{"formula": "rhombohedral ruthenium metal", "sg": "R-3m", "xc": "GFN1-xTB (tight binding)", "atomic volume [A^3/atom]": 14.1, "expt.": "Ru (P63/mmc): volume = 13.57 Å³/atom (diffraction)"}
{"formula": "hexagonal vanadium(II) selenide", "sg": "P6_3/mmc", "case": "biaxial ε∥ = -2.4%, (10-10) plane", "xc": "LDA", "remark": "not the ground state", "magnetic moment per atom [μ_B/atom]": 1.23}
{"formula": "monoclinic PbSc4AsTe2", "sg": "P2/m", "xc": "PBEsol", "bulk elastic modulus [GPa]": 72}
{"formula": "triclinic C18H16N2O4", "sg": "P-1", "xc": "r²SCAN+D3(BJ)", "unit cell dimension a [Å]": 5.737, "unit-cell edge length b [Å]": 7.811, "length of lattice vector c [Å]": 8.695, "mass density [g/cm³]": 1.457, "avg. NN distance rNN [Å]": 1.122, "shortest center-to-vertex distance in the H coordination polyhedron [Å]": 1.048, "expt.": "a = 5.741, b = 8.219, c = 8.838 Å (single crystal, 293 K, single-crystal X-ray diffraction, on the paper's own axes)"}
{"formula": "rhombohedral Al3In5As4Sb4", "sg": "R3m", "xc": "PET-OMAD-S (machine-learned potential)", "softest optical mode frequency at q = 0 (negative if unstable) [cm-1]": 20.63}
{"formula": "trigonal Zr2HfC2", "sg": "P3m1", "xc": "BLYP", "remark": "doubtful: it includes the strain energy of another functional's geometry", "formation energy per atom [eV/atom]": -0.84}
{"formula": "rhombohedral In2CdSiO6", "sg": "R3", "case": "ordered R3 structure with 62% unlike-atom pairs", "xc": "r²SCAN", "energy relative to the R-3 ordering [meV/atom]": -7.081}
{"formula": "monoclinic Mg2CaSrLi2Si2N6", "sg": "C2", "xc": "PBEsol", "effective mass of electrons [m0]": 0.38}